r2SCAN predicts that Be₂CaP₃Zn₂ in R3̄m, no. 166 has a net moment of 0.00 μB/atom.

r2SCAN predicts that IrNi₄PSn in P4/mmm, no. 123 has an energy of formation of -0.31 eV/atom.

r2SCAN gives CoGe₃La in I4mm, no. 107 a density of 7.43 g/cm³, an energy above competing phases of -45 meV/atom, a cohesive energy of 4.63 eV/atom and a states at Fermi level of 0.35 per eV per atom.

r2SCAN+rVV10 gives AcRbS₂ in R3̄m, no. 166 a net moment of 0.00 μB/atom.

r2SCAN gives S₄ScTa in P2/m, no. 10 an electronic permittivity of 10.87.

optB86b-vdW gives Br₃InSn in R3̄, no. 148 a density of 4.57 g/cm³.

r2SCAN+rVV10 predicts that Cs₂Mo₂O₇ in P2₁/c, no. 14 has an energy of formation of -2.27 eV/atom. As measured, it has a formation enthalpy of -2302 kJ/mol (alpha, monoclinic, powder, 298.15 K, solution calorimetry).

r2SCAN predicts that LuSi₂ in Cmcm, no. 63 has a width of the hyperbolic range of photon energy of 0.00 eV, a chroma C* of 5, a lightness L* of 75, a redness a* of 4, a yellowness b* of 3 and a least plasma energy over polarisations of 3.62 eV.